Computed values

Compound	Symmetry	System	Theory	Remark	Highest zone-center phonon frequency [cm⁻¹]	experiment
Cu₂LiGe	Fm-3m	-	PBEsol	without LO-TO splitting	410	-
rock-salt CaSe	-	external pressure of 6 GPa	PBEsol	without LO-TO splitting	220	CaSe (Fm-3m) at ambient pressure: highest zone-centre phonon = 168 cm⁻¹ (single crystal, infrared reflection)
Al₅MoTi₂	P4/mmm	-	PBEsol	without LO-TO splitting	350	-
TiN	-	uniaxial strain ∥ [111]: +2.4%, transverse dimensions constant	MEAM (force field)	without LO-TO splitting	527	-
B₂NAs	P-4m2	external pressure of 6 GPa	PBEsol	without LO-TO splitting	856	-
InNaO₂	R-3m	under uniaxial strain of +1% in the [0001] direction	PBEsol	without LO-TO splitting	472	-
antifluorite Li₂S	-	shear strain of +1.5% between the [110] and [001] directions	PBEsol	without LO-TO splitting	387	unstrained Li2S (Fm-3m): highest zone-centre phonon = 373 cm⁻¹ (powder, Raman spectroscopy)
Ga₃NP₂	P3m1	-	PET-OMAD-S (machine-learned potential)	without LO-TO splitting	557	-
ZnO	F-43m	-	PBEsol	without LO-TO splitting	385	ZnO (P63mc): highest zone-centre phonon = 552 cm⁻¹ (the silent B1 mode, at 10 K, by inelastic neutron scattering, on a single crystal)
hcp Re	-	external pressure of 8 GPa	PBEsol	without LO-TO splitting	119	-
C40 CrSi2	P6222	-	PET-OMAD-S (machine-learned potential)	without LO-TO splitting	467	highest zone-centre phonon = 456 cm⁻¹ (the highest Raman-active mode, at 295 K, by Raman spectroscopy, on a single crystal)
TiSiC₂	R3m	-	MACE-MPA-0 (machine-learned potential)	without LO-TO splitting	615	-
GaAg	P-6m2	-	PBEsol	without LO-TO splitting	186	-
ZrOs	Pm-3m	-	PBEsol	without LO-TO splitting	187	-
antifluorite K2PtCl6	Fm-3m	-	PBEsol	without LO-TO splitting	345	highest zone-centre phonon = 346 cm⁻¹ (cubic, powder, Raman and INS)
L12 Al₃Zr	Pm-3m	-	PBEsol	without LO-TO splitting	329	-
2H-SiC	P63mc	-0.8% biaxial strain in the (0001) plane	PBEsol	without LO-TO splitting	833	unstrained SiC (3-layer polytype, F-43m): highest zone-centre phonon = 795 cm⁻¹ (Raman)
Mo₃NbN₄	P-6m2	-	PBEsol	without LO-TO splitting	626	-
C49 HfSi₂	Cmcm	-	PET-OMAD-S (machine-learned potential)	without LO-TO splitting	438	-
AlBP₂	P-4m2	biaxially strained by -2.25% in the (110) plane	PBE	without LO-TO splitting	671	-
beta-Sn	I4₁/amd	biaxially strained by +0.8% in the (001) plane	r2SCAN	without LO-TO splitting	122	Sn (β-Sn, I41/amd): highest zone-centre phonon = 126.6 cm⁻¹ (Γ5 mode, zero-pressure value of fit to pressure data, Raman spectroscopy)
ordered VTa₀.₅Nb₀.₅C₂	P4/mmm	-	MACE-MPA-0 (machine-learned potential)	without LO-TO splitting	684	-
Mg2Si	Fm-3m	-2.25% biaxial strain in the (001) plane	PBEsol+D3(BJ)	without LO-TO splitting	320	unstrained Mg2Si (Fm-3m): highest zone-centre phonon = 266.9 cm⁻¹ (300 K, infrared-active TO mode)
GaYN₂	P3m1	-	PBEsol	without LO-TO splitting	630	-
Ta₂NbC₃	P-3m1	-	PBEsol	without LO-TO splitting	672	-
NbW	Pm-3m	with the lattice vectors of WMo	LDA	without LO-TO splitting	262	-
AuGa2	Fm-3m	+2.4% uniaxial strain along [001]	r2SCAN	without LO-TO splitting	152	-
ordered Sn₀.₅Ge₀.₅S₀.₅Se₀.₅	R3m	-	PBEsol	without LO-TO splitting	205	-
hcp Y	P63/mmc	+0.5% biaxial strain in the (0001) plane	AM05	without LO-TO splitting	157	-
VTa₂N₃	P-6m2	-	PBEsol	without LO-TO splitting	644	-
MgGeN₂	P3m1	-	SevenNet-l3i5 (machine-learned potential)	without LO-TO splitting	778	-
AlRhLi₂	F-43m	-	PET-OMAD-S (machine-learned potential)	without LO-TO splitting	442	-